Task: estimate the r²SCAN result for the magnesium vanadium oxide Mg$_{2}$VO$_{3}$ in #44.
Answer: atomic volume 9.5 Å3/atom

Task: estimate the r²SCAN+U result for the zinc nickel cobalt oxide ZnNi$_{2}$Co$_{2}$O$_{5}$ in #139.
Answer: maximum local moment m$_{max}$ 2.58 μB, J$_{s}$ 0.00 T and ferromagnetic stabilization energy relative to the lowest competing magnetic order -82 meV per magnetic atom

Task: estimate the r²SCAN result for the lanthanum chromium sulfide LaCrS$_{3}$ in #63.
Answer: atomic volume 20.1 Å3/atom

Task: estimate the HSE result for the calcium indium telluride Ca$_{4}$In$_{2}$Te$_{5}$ in #166.
Answer: theoretical energy band gap 0.89 eV

Task: estimate the PET-MAD, harmonic (on a structure that the potential relaxed and DFT didn't) result for ZrCl in P-3m1.
Answer: frequency of the softest zone-centre optic mode with a machine-learning interatomic potential (negative when imaginary) 71 cm-1, ML-potential frequency of the top Gamma-point phonon excluding the LO shift 297 cm-1, phonon ω$_{min}$ over cell-doubling q (ML potential, < 0 if imaginary) 14 cm-1, MLIP minimum phonon frequency ω$_{min}$ (negative if imaginary, otherwise 0) 0 cm-1, phonon ω$_{max}$ (MLIP) 302 cm-1 and MLIP-predicted mean phonon wavenumber 177 cm-1

Q: What does r²SCAN+rVV10 give for H2 Nb1 O6 U1 in #14?
A: The net magnetization is 0.00 μB/atom.

Q: What does HSE give for spinel Y$_{2}$ZnS$_{4}$?
A: The atomic volume is 23.7 Å3/atom.

Q: What does GGA-PBE give for the lithium yttrium iron germanide Li$_{3}$Y$_{3}$FeGe$_{2}$ in #189?
A: The maximum local moment m$_{max}$ is 2.63 μB, the J$_{s}$ is 0.00 T, the absolute DOS spin polarization at E$_{F}$ is 0.0 % and the ferromagnetic stabilization energy relative to the lowest competing magnetic order is -13 meV per magnetic atom.

Task: estimate the HSE result for B2 O3 in #15.
Answer: theoretical energy band gap 7.40 eV
In experiments on B2 O3 (α, hexagonal, P3121), the band gap is 9.0 eV.

Q: What does r²SCAN+U+rVV10 give for the rubidium vanadium molybdenum bromide RbVMoBr$_{6}$ in #156?
A: The formation energy per atom is -1.23 eV/atom.

Task: estimate the HSE result for fergusonite YNbO4 in C2/c.
Answer: theoretical lowest direct bandgap 5.44 eV and ρ$_{calc}$ 5.56 g cm⁻³
Experimentally, it has a band gap of 4.4 eV (transmittance) and a density of 5.52 g/cm³.

Task: estimate the r²SCAN result for Mg3Fe3O4(BO3)2 in P2/m.
Answer: atomic volume 9.6 Å3/atom

Task: estimate the r²SCAN+rVV10 result for Fe1 P1 S1 in #14.
Answer: theoretical energy band gap 0.69 eV
Experiment gives Fe1 P1 S1 (P21/c) a band gap of 0.25 eV (arsenopyrite type, ceramic, thermal gap, from data above 500 K, resistivity versus temperature).

Task: estimate the r²SCAN result for the Mn-Fe-Ga compound Mn$_{6}$Fe$_{3}$Ga in #109 (remark: the magnetic order is undecided).
Answer: net magnetization 0.66 μB/atom

Q: What does r²SCAN+U+rVV10 give for Cr(OH)Br$_{2}$·H$_{2}$O in #8?
A: The net magnetization is 0.38 μB/atom.

Task: estimate the r²SCAN+rVV10 result for the gadolinium bismuth sulfide GdBiS$_{3}$ in #161.
Answer: formation energy per atom -1.36 eV/atom

Q: What does HSE give for the rubidium scandium chromium fluoride Rb$_{4}$ScCr$_{2}$F$_{12}$ in #109?
A: The formation energy per atom is -3.21 eV/atom.

Task: estimate the r²SCAN+rVV10 result for Cl3 I3 Lu2 in #155.
Answer: average sound velocity v$_{m}$ 0.91 km/s, maximum speed of sound in any direction 1.91 km/s, slowest speed of sound in any crystal direction 0.53 km/s, polycrystalline specific acoustic impedance ρv_L 6.4 MRayl and Cahill minimum thermal conductivity κ$_{min}$ at room temperature 0.15 W m⁻¹ K⁻¹

Q: What does r²SCAN give for 2H-BaNiO3?
A: The formation energy per atom is -1.96 eV/atom.

Q: What does r²SCAN give for the potassium silver selenide KAgSe$_{2}$ in #47?
A: The theoretical energy band gap is 0.00 eV.

Task: estimate the r²SCAN+D3 result for Gd1 I1 S1 in #14.
Answer: maximum local moment m$_{max}$ 6.98 μB, J$_{s}$ 0.00 T and ferromagnetic stabilization energy relative to the lowest competing magnetic order -2 meV per magnetic atom

Q: What does r²SCAN+U give for Ni2ScRuO6 in R3?
A: The maximum local moment m$_{max}$ is 1.65 μB and the J$_{s}$ is 0.11 T.

Q: What does r²SCAN+rVV10 give for the cesium cadmium arsenide CsCdAs in #63?
A: The ρ$_{calc}$ is 4.64 g cm⁻³, the formation energy ΔE$_{cp}$ relative to the most competing phases is 159 meV atom⁻¹ and the E$_{coh}$ is 2.13 eV/atom.

Q: What does r²SCAN give for B2 O6 Ta1 Tl1 in #167?
A: The ρ$_{calc}$ is 6.35 g cm⁻³, the formation energy ΔE$_{cp}$ relative to the most competing phases is 14 meV atom⁻¹ and the E$_{coh}$ is 6.49 eV/atom.